Simulation summary

Q: What does PET-OMAD-S (machine-learned potential) give for SiGe in Pm (+2% biaxial strain in the (001) plane)?
A: The volume is 21.9 Å³/atom.

Q: What does PBE+D3(BJ) give for ordered GaP0.5Sb0.5 in No. 156?
A: The volume is 24.5 Å³/atom.

Q: What does DFT (PBE) give for ordered SnS1.75Se0.25 in No. 160 (-2% uniaxial strain along [0001])?
A: The volume is 24.6 Å³/atom.

Q: What does DFT (LDA) give for MnTe in No. 194?
A: The volume is 17.3 Å³/atom.
Measurements on MnTe (Fm-3m) find a volume of 26.73 Å³/atom (diffraction).

Q: What does DFT (PBE) give for Lu5Cr19C6 in Cmmm?
A: The volume is 12.5 Å³/atom.

Task: estimate the PET-OMAD-S (machine-learned potential) result for ordered Cs2Hg0.5Cd0.5Te in No. 166.
Answer: volume 42.4 Å³/atom

Q: What does PET-OMAD-S (machine-learned potential) give for Nb2Cr2CN in No. 99?
A: The volume is 11.1 Å³/atom.

Q: What does rSCAN give for wurtzite InP?
A: The volume is 25.7 Å³/atom.
In experiments on InP (F-43m), the volume is 25.03 Å³/atom (diffraction).

Q: What does MACE-MPA-0 (machine-learned potential) give for CaOsO3 in No. 140?
A: The volume is 12.0 Å³/atom.

Task: estimate the DFT (r2SCAN) result for TaGe in No. 216.
Answer: volume 24.6 Å³/atom

Task: estimate the PET-MAD-S 1.6 (machine-learned potential) result for GeSi3 in Fmm2 (+1% biaxial strain in the (100) plane).
Answer: volume 22.3 Å³/atom

Q: What does PET-OMat-S (machine-learned potential) give for TiTa3Mo4 in No. 35 (+1% biaxial strain in the (010) plane)?
A: The volume is 16.9 Å³/atom.

Q: What does MACE-MPA-0 (machine-learned potential) give for AgInW2O8 in No. 13?
A: The volume is 13.4 Å³/atom.
When it is measured, the volume is 12.95 Å³/atom (diffraction).

Task: estimate the DFT (PBE) result for wurtzite CdS in P63mc.
Answer: volume 26.0 Å³/atom
In the lab, CdS (P63mc) shows a volume of 25.12 Å³/atom (diffraction).

Q: What does DFT (LDA) give for Mo2Co in Fm-3m (at 1.5 GPa)?
A: The volume is 14.8 Å³/atom.

Q: What does DFT (PBEsol) give for CsKAgBiBr6 in No. 216 (+2.25% biaxial strain in the (110) plane)?
A: The volume is 35.4 Å³/atom.